{"formula": "K2SrTa2O7", "sg": "I4/mmm", "xc": "HSE06", "calculated minimum direct band gap [eV]": 4.10}
{"formula": "Sc3AlO6 (scandium aluminum oxide)", "sg": "R-3, No. 148", "xc": "HSE06", "calculated minimum direct band gap [eV]": 6.34}
{"formula": "Y(NO3)3", "sg": "R3, No. 146", "xc": "HSE06", "calculated minimum direct band gap [eV]": 5.85, "calculated energy gap including spin-orbit interaction [eV]": 5.85}
{"formula": "NaLaTa2O7 (sodium lanthanum tantalum oxide)", "sg": "I-4m2, No. 119", "xc": "HSE06", "calculated minimum direct band gap [eV]": 4.14}
{"formula": "LiHP2O6", "sg": "C2/c, No. 15", "xc": "HSE06", "calculated minimum direct band gap [eV]": 7.81}
{"formula": "Li2SiS3", "sg": "Cmc21", "xc": "HSE06", "calculated minimum direct band gap [eV]": 4.35}
{"formula": "BaSrBiSbO6", "sg": "R3, No. 146", "xc": "HSE06", "calculated minimum direct band gap [eV]": 4.04, "ρ_calc [g cm⁻³]": 7.12}
{"formula": "AgZn2GaSe4", "sg": "I-42m", "xc": "HSE06", "calculated minimum direct band gap [eV]": 1.84, "calculated energy gap including spin-orbit interaction [eV]": 1.74}
{"formula": "AgZnGaS3", "sg": "Cm", "xc": "HSE06", "calculated minimum direct band gap [eV]": 2.03}
{"formula": "rock-salt BaSe", "xc": "HSE06", "calculated minimum direct band gap [eV]": 3.04, "calculated energy gap including spin-orbit interaction [eV]": 2.66, "measured": "smallest direct gap = 3.66 eV (NaCl structure, 2 K, at X), band gap = 3.42 eV (NaCl structure, 2 K, indirect, X-Gamma)"}
{"formula": "NiVO4 (nickel vanadium oxide)", "sg": "C2/m, No. 12", "xc": "HSE06", "calculated minimum direct band gap [eV]": 2.08, "ρ_calc [g cm⁻³]": 4.33, "energy above the lowest-energy combination of other phases [meV/atom]": 165}
{"formula": "Sc2In4O9", "sg": "P-3c1", "xc": "HSE06", "calculated minimum direct band gap [eV]": 4.14}
{"formula": "Hg3Se2Cl2", "sg": "I213, No. 199", "xc": "HSE06", "calculated minimum direct band gap [eV]": 2.96, "calculated energy gap including spin-orbit interaction [eV]": 2.87, "measured": "band gap = 3.2 eV (diffuse reflectance), band gap = 3.2 eV"}
{"formula": "Cu2InBS4", "sg": "I-42m", "xc": "HSE06", "calculated minimum direct band gap [eV]": 1.40}
{"formula": "wolframite-type MgMoO4", "sg": "P2/c", "xc": "HSE06", "calculated minimum direct band gap [eV]": 3.95, "measured": "MgMoO4 (C2/m): band gap = 4.97 eV (single crystal, optical absorption edge)"}
{"formula": "Zn5TeSe4", "sg": "I-4m2, No. 119", "xc": "HSE06", "calculated minimum direct band gap [eV]": 1.99, "calculated energy gap including spin-orbit interaction [eV]": 1.76, "ρ_calc [g cm⁻³]": 5.26, "energy above the lowest-energy combination of other phases [meV/atom]": 14}
{"formula": "ilmenite-type NaBiO3", "xc": "HSE06", "calculated minimum direct band gap [eV]": 2.74}
{"formula": "wurtzite ZnTe", "sg": "P63mc", "xc": "HSE06", "calculated minimum direct band gap [eV]": 2.35, "measured": "ZnTe (P63mc): band gap = 2.3 eV (nanostructure, micro-photoluminescence of single nanowires at room temperature)"}
{"formula": "CaPbTe2", "sg": "R-3m", "xc": "HSE06", "calculated minimum direct band gap [eV]": 2.03}
{"formula": "γ-CaSO4", "sg": "P6222, No. 180", "xc": "HSE06", "calculated minimum direct band gap [eV]": 7.60}
{"formula": "Cd3Te2Se", "sg": "Cc", "xc": "HSE06", "calculated minimum direct band gap [eV]": 1.47, "calculated energy gap including spin-orbit interaction [eV]": 1.23}
{"formula": "LiCr(CO3)2", "sg": "R-3", "xc": "HSE06", "calculated minimum direct band gap [eV]": 4.93}
{"formula": "Rb2AsS3", "sg": "C2/m, No. 12", "xc": "HSE06", "calculated minimum direct band gap [eV]": 2.95, "calculated energy gap including spin-orbit interaction [eV]": 2.90}
{"formula": "Pb3SnTe4 (lead tin telluride)", "sg": "R-3m, No. 166", "xc": "HSE06", "calculated minimum direct band gap [eV]": 0.89}